Formula, Space group, System, Functional, Mean atomic volume [Å^3/atom], experiment
BiAuO2, C2/m, -, HSE06, 18.5, -
SnMoS4, Cm, -, r2SCAN+rVV10, 20.5, -
rhombohedral MoB2, -, pressurized to 10 GPa, r2SCAN, 8.8, MoB2 (P6/mmm) at ambient pressure: volume = 8.27 Å³/atom (diffraction)
GaNaGeO4, I-4, -, r2SCAN, 14.3, -
beta-PbO2, -, -, SOGGA, 14.1, volume = 13.87 Å³/atom (diffraction)
RhHf3, Fm-3m, -, PET-OMat-S (machine-learned potential), 19.3, -
BaHfAs2, R-3m, -, HSE06, 26.6, -
AgK2PO4, I-42m, -, r2SCAN, 16.6, -
RhMo2Ti3, P4/mmm, -, PET-OMAD-S (machine-learned potential), 14.9, -
CaO, F-43m, -, PBEsol+D3, 17.2, "CaO (Fm-3m): volume = 13.95 Å³/atom (298 K, diffraction)"
TiW2S5Te, Cm, -, GFN1-xTB (tight binding), 17.3, -
Al2Ga2P2NSb, Pmm2, -, PET-OMAD-S (machine-learned potential), 18.8, -
SnHgCu2S2Te2, Fmm2, -, PBEsol, 24.9, -
TaCuGe, P63/mmc, -, SOGGA, 14.3, -
PtRbO6Cl, P312, -0.5% strain applied along the [0001] axis, PBEsol, 14.5, -
Ti2N2O, I4/mmm, -, PET-MAD-S 1.6 (machine-learned potential), 14.2, -
Ba2CuAgCd2S5, Cm, -, PBEsol, 22.6, -
ordered MgSe0.25Te0.75, R3m, -, HSE06, 31.8, -
Si, Ia-3, -1% biaxial strain parallel to (001), r2SCAN, 18.0, unstrained Si (Ia-3): volume = 18.26 Å³/atom (diffraction)
Au2CS3, P21/m, -, optB88-vdW, 21.2, -
Cu2NiCa, R3m, -, PBEsol, 17.1, -
AlNi2, Cmc21, pressurized to 2.5 GPa, r2SCAN-L, 11.6, -
LiNaKAsS4, I-4, -, r2SCAN+rVV10, 23.3, -
RuNb3, Fm-3m, pressurized to 5 GPa, SCAN, 16.1, -